Computed values

Calculations on WMoS2Se2 (space group Pm) (-1.5% biaxial strain in the (001) plane, other dimensions held) with HSE06@PBE yield a computed band gap of 1.20 eV. Measurements on WMoS2Se2 (alloy, P63/mmc) find an optical gap of 1.74 eV (nanostructure, UV-Vis absorbance). With r²SCAN, we obtain for a 2D sheet of SiPH6F (remark: doubtful) an EA of 1.89 eV.